Computed values

[GGA-PBE] perovskite lanthanum lutetium oxide(100) surface, 12.0 Å film: calculated band gap = 3.18 eV; vs experiment: bulk LaLuO3 (perovskite, Pnma): optical gap = 5.6 eV
[GGA-PBE] Mn (elemental manganese) in Fm-3m, (110) facet, 13.5 Å film (remark: doubtful): calculated band gap = 0.00 eV; vs experiment: bulk Mn (P4132): band gap = 0 eV (a metal, no gap)